When monoclinic Si₄GeSn₃ (Cm) ((001)-plane biaxial strain: -4.5%) is calculated with r2SCAN, the d_max from Sn to its first coordination shell is 2.698 Å and the ε_zz (z normal to the (001) plane) is 3.656 %.
When NaLuO2 (R-3m) is calculated with PBEsol, the calculated band gap is 3.58 eV.
When trigonal CdZnAsI (P3m1) is calculated with PBE+D3(BJ), the length of lattice vector a is 4.220 Å, the cell length c is 7.573 Å, the calculated density is 5.397 g/cm3 and the mean NN distance is 2.598 Å.
We ran r2SCAN on hexagonal HfZrN₂ (P-6m2) and found that its density of states within about 0.4 eV of the Fermi energy is 0.245 states/eV per atom.
When monoclinic VMo₃C₂ (Pc) (under biaxial strain of +2% in the (001) plane, other dimensions fixed) is calculated with LDA, the calculated band gap is 0.00 eV.
We ran PBEsol on monoclinic Li₃Mg₂Bi₂ (C2/m) and found that its calculated density is 5.083 g/cm3, its mean NN distance is 2.782 Å, its length of lattice vector a is 13.14 Å, its b is 4.292 Å, its cell length c is 6.285 Å and its ∠(a, c) of the conventional cell is 116.1 °.
When tetragonal GeY₂S₄ (I-4m2) (uniaxial [001] strain of +2.25%) is calculated with PBE, the length of lattice vector a is 5.488 Å, the cell length c is 11.24 Å, the calculated density is 3.713 g/cm3, the mean NN distance is 2.737 Å, the shortest S–X distance (X in the first shell) is 2.729 Å and the d_max from S to its first coordination shell is 2.880 Å.
We ran MACE-MPA-0 (machine-learned potential) on In2GaP3 (I-4m2) (on the lattice of In2GaAs3) and found that its bulk elastic modulus is 40 GPa.
We ran rev-vdW-DF2 on cubic Pt₂ZnSn (F-43m) (P = 16 GPa) and found that its lowest optical-branch frequency at the BZ center (negative for an imaginary mode) is 113.5 cm-1.
Measurements on ZnGeN2 (Pna21) find a highest zone-centre phonon of 785.9 cm⁻¹ (single crystal, polarized micro-Raman). We ran optB88-vdW on ZnGeN2 (R-3m) (remark: without LO-TO splitting) and found that its highest Γ-point phonon frequency is 611 cm-1.
We ran r2SCAN on Zr4AgCu (C2/m) (+2.25% uniaxial strain along [010], other dimensions held) and found that its mean NN distance is 2.934 Å, its shortest Zr–X distance (X in the first shell) is 2.913 Å and its d_max from Zr to its first coordination shell is 3.641 Å.
When hexagonal WS₂ (P6₃/mmc) ((0001)-plane biaxial strain: -2.4%) is calculated with optB86b-vdW, the lowest optical-branch frequency at the BZ center (negative for an imaginary mode) is 26.16 cm-1.
When tetragonal NaAsTe₂ (P4/mbm) is calculated with PET-OMat-S (machine-learned potential), the V/N is 29.0 Å^3/atom.
As measured, Fe (Im-3m) has a longitudinal speed of sound of 5957 m/s (293 K, soft iron) and a Debye temperature of 457 K (calorimetric, from low-temperature heat capacity). As measured, Fe (bcc, Im-3m) has a transverse speed of sound of 3226 m/s, or 3.226 km/s (polycrystal). As measured, Fe (α, bcc, Im-3m) has a Poisson's ratio of 0.28. When cubic Fe (Fm-3m) is calculated with PBE (remark: doubtful), the single-crystal elastic constant C44 is 246.4 GPa, the Poisson's ratio (Hill) is 0.244, the aggregate compressional wave velocity V_P is 7.586 km s⁻¹, the polycrystalline shear wave velocity is 4.415 km s⁻¹ and the θ_D from elastic constants is 669.8 K.
When orthorhombic TiNbSi₂ (Pmmm) (uniaxial [010] strain of +1.5%) is calculated with LDA, the density of states within about 0.2 eV of the Fermi energy is 0.596 states/eV per atom, the average band velocity magnitude at E_F is 4.541 10⁵ m/s, the strain energy E_s is 1.314 meV per atom and the stress along the uniaxial loading direction (positive for tension) is 1.825 GPa.
When rhombohedral Ru₂CoNiAl₄ (R-3m) is calculated with PBE, the density of states within about 0.2 eV of the Fermi energy is 0.216 states/eV per atom.
When hexagonal ZnTlGe (P6₃mc) is calculated with PET-MAD-S 1.6 (machine-learned potential), the bulk elastic modulus is 43 GPa.
We ran MACE-MPA-0 (machine-learned potential) on monoclinic YSc₂GaN₄ (C2/m) and found that its heat of formation is -1.31 eV per atom.
We ran PBE on HfTiO4 (P2/c) (-0.5% uniaxial strain along [001]) (remark: doubtful: the differences between the cells may be largely numerical noise or rounding) and found that its m_e* is 3.53 m0.
We ran r2SCAN on monoclinic TiTaWSi₆ (P2) (uniaxial [001] strain of +1.5%) and found that its length of lattice vector a is 4.712 Å, its b is 6.482 Å, its cell length c is 4.786 Å, its calculated density is 7.633 g/cm3, its mean NN distance is 2.532 Å and its shortest W–X distance (X in the first shell) is 2.562 Å.
When monoclinic IrPd₃Si₄ (Pm) (uniaxial [001] strain of +3%) is calculated with PBE, the d_max from Pd to its first coordination shell is 3.004 Å and the mean ε_trans is -1.143 %.
We ran PBE+D3(BJ) on trigonal In₂GaPAs₂ (P3m1) (remark: doubtful: it includes the strain energy of another functional's geometry) and found that its heat of formation is -0.21 eV per atom.
When tetragonal ScGaN₂ (P4/mmm) is calculated with r2SCAN, the bulk elastic modulus is 214 GPa.
We ran PBE on monoclinic Nb₄AsP₃ (Cm) ((100)-plane biaxial strain: -0.8%) and found that its length of lattice vector a is 12.06 Å, its b is 3.334 Å, its cell length c is 6.735 Å, its calculated density is 6.890 g/cm3, its mean NN distance is 2.543 Å and its shortest P–X distance (X in the first shell) is 2.532 Å.
We ran PBE on rhombohedral RuIrSi₄ (R-3m) ((0001)-plane biaxial strain: +1%) and found that its length of lattice vector a is 4.071 Å, its cell length c is 19.43 Å, its calculated density is 7.246 g/cm3, its mean NN distance is 2.461 Å, its shortest Si–X distance (X in the first shell) is 2.451 Å and its d_max from Si to its first coordination shell is 2.495 Å.
When tetragonal CuGaBTe₄ (I-4) is calculated with AM05, the lowest optical-branch frequency at the BZ center (negative for an imaginary mode) is 64.70 cm-1.
In the lab, Al0.5Ga0.5N (alloy, P63mc) shows an electronic permittivity of 4.4 (film, in the basal plane, infrared ellipsometry). We ran PBE+D3(BJ) on AlGaN2 (P4/mmm) and found that its lowest optical-branch frequency at the BZ center (negative for an imaginary mode) is 225.8 cm-1 and its average ε_∞ is 6.497.
When hexagonal HfMn₆Sn₆ (P6/mmm) (uniaxial [0001] strain of +0.75%) is calculated with PBEsol, the net magnetization is 0.99 Bohr magnetons per atom.
When cubic perovskite PbHfO₃ is calculated with PBEsol, the lowest optical-branch frequency at the BZ center (negative for an imaginary mode) is -111.8 cm-1 and the average ε_∞ is 6.706.
When orthorhombic YSc₃Ga₂N₆ (Pmm2) (fixed YSc₃In₂N₆ cell) is calculated with PBE, the calculated direct band gap is 1.076 eV.
When 8H-ZnS (P6₃mc) (ε = +2% along [0001], all other strain components zero) is calculated with Stillinger-Weber (force field), the strain energy E_s is 2.486 meV per atom and the stress along the uniaxial loading direction (positive for tension) is 1.962 GPa.
When hexagonal TiSiO₄ (P6₃mc) is calculated with r2SCAN, the calculated band gap is 4.57 eV.